Simulation summary

crystal & space group & case & experimental value & method & result \\
\hline
zinc-blende ZnS & F-43m & +2.4% biaxial strain in the (001) plane & ZnS (cubic, -43m, F-43m): electron mobility = 165 cm²/(V s) (300 K, undoped); unstrained ZnS (β, zincblende, F-43m): hole mobility = 10 cm²/(V s) & PBEsol on HSE06 bands with spin–orbit coupling & directionally averaged electron mobility at room temperature 436.7 cm² V⁻¹ s⁻¹; average electron mobility in the strained plane at room temperature 439.4 cm² V⁻¹ s⁻¹; 300 K electron mobility, perpendicular to the plane of strain 431.3 cm² V⁻¹ s⁻¹; hole mobility μh at room temperature (averaged over directions) 70.61 cm² V⁻¹ s⁻¹; average hole drift mobility in the plane of strain at room temperature 59.19 cm² V⁻¹ s⁻¹; mobility of holes along the normal to the strained plane at room temperature 93.45 cm² V⁻¹ s⁻¹ \\
2H-SiC & P6_3mc & under biaxial strain of +3% in the (10-10) plane & unstrained SiC (P63mc): volume = 10.34 Å³/atom (diffraction) & GFN1-xTB (tight binding) & atomic volume 12 Å^3/atom \\
NbCo2Al & P4/mmm & - & - & SevenNet-0 (machine-learned potential) & frequency of the lowest Γ-point optical mode (negative values denote imaginary frequencies) 84.66 cm-1 \\
Ga3BP4 & P-43m & - & - & PET-OMAD-S (machine-learned potential) & aggregate compressional wave velocity VP 6.420 km/s; speed of sound (shear waves, polycrystal) 3.616 km/s; Debye temperature from elastic constants 460.2 K \\
rock-salt KF & - & under biaxial strain of +1% in the (001) plane & unstrained KF (Fm-3m): band gap = 10.8 eV & PBE0@PBE & calculated E_gap 9.1 eV \\
CsCl-type HfRu & - & - & - & DFT-PBEsol & near-Fermi-level density of states (DOS, window half-width ≈ 0.2 eV) 0.224 states/eV per atom; average Fermi velocity 6.739 10⁵ m/s; Voigt–Reuss–Hill shear modulus 104.4 GPa; VRH Young's modulus 269.8 GPa; elastic stiffness coefficient c11 406.1 GPa; elastic stiffness coefficient c12 121.8 GPa \\
InW & Pm-3m & - & - & rSCAN & near-Fermi-level density of states (DOS, window half-width ≈ 0.4 eV) 0.898 states/eV per atom \\
AlMoC2 & P-6m2 & - & - & PET-OMat-S (machine-learned potential) & ΔHf 0.2 eV atom⁻¹ \\